With r²SCAN, we obtain for CrF₆Sb (space group R-3) ([1-100]–[0001] shear strain: +4.5%) (remark: doubtful: it relaxed to a cell whose proportions differ from the given one's by over 8%; without LO-TO splitting) a highest zone-center phonon of 565 cm⁻¹. Calculations on Al₃NiTa₂ (space group P6₃/mmc) with PBEsol+DMFT yield a largest lasting moment of a d shell in the paramagnet of 0.048 μB, a largest instantaneous moment of a d shell of 0.990 μB and a mass enhancement of the quasiparticles of 1.066. Calculations on NaO (space group P-62m) with GGA-PBEsol yield a lowest optical phonon at the zone centre (negative if imaginary) of 147.1 cm⁻¹, a mean lattice thermal conductivity at 300 K of 3.831 W/(m K), a lattice thermal conductivity across the c axis at 300 K of 3.849 W/(m K), a lattice thermal conductivity along the c axis at 300 K of 3.794 W/(m K) and a mean lattice thermal conductivity at 300 K with a single isotope of each element of 3.831 W/(m K). Calculations on AgAl₆Cu (space group P4/mmm) with HSE yield a density of states within about 0.2 eV of the Fermi level of 0.309 states/eV per atom. With GGA-PBEsol, we obtain for Hf2TiCN2 (space group I4/mmm) a volume of 11.0 Å³ per atom. Calculations on Cu₃Pt (space group R-3m) (with the lattice vectors of Cu₃Ni) with vdW-DF-C09 yield a calculated band gap of 0.00 eV. Experimentally, unstrained Cu3Pt (disordered fcc (A1), Fm-3m) has a band gap of 0 eV (metallic, no gap). Calculations on CaF₆VZn (space group P312) (+3.6% equibiaxial strain in (0001), other strain components zero) with HSE yield a largest spin moment on one atom of 2.482 μB, an energy relative to the unstrained cell of 19.48 meV/atom and a mean in-plane stress, positive in tension of 5.997 GPa. Calculations on GaNScY₂ (space group P4/mmm) with PET-MAD-S 1.6 (machine-learned potential) yield a bulk modulus of 84 GPa. With CAM-B3LYP, we obtain for Cs2Li4Br5Cl (space group I-42m) a calculated band gap of 8.87 eV. With r²SCAN, we obtain for Ba₂H₆Zn (space group P-3m1) (+1.2% equibiaxial strain in (0001)) a strain normal to the (0001) plane of -0.571 %. Calculations on Al₃As₆In₄P (space group R3m) with TM yield a formation energy of -0.25 eV per atom. With r2SCAN+rVV10, we obtain for Ti2S3 (space group R-3m) a calculated band gap of 0.00 eV. With PET-OMat-S (machine-learned potential), we obtain for HgLi₂SeSnTe₃ (space group Cm) (under uniaxial strain of +2.4% in the [010] direction) (remark: without LO-TO splitting) a highest zone-center phonon of 336 cm⁻¹. Calculations on C40 Ge₂Ta (P = 15 GPa) with r²SCAN (remark: without LO-TO splitting) yield a highest zone-center phonon of 281 cm⁻¹. With CHGNet 0.3.0 (machine-learned potential), we obtain for CdSe (space group Fm-3m) a volume of 24.3 Å³ per atom. In the lab, CdSe (P63mc) shows a volume of 28.05 Å³/atom (diffraction). With GGA-PBEsol, we obtain for NbPt₂ (space group Cmcm) (remark: doubtful: this method may have relaxed the cell to another structure than the given one) a phonon-limited resistivity at 300 K of 30.3 μΩ cm.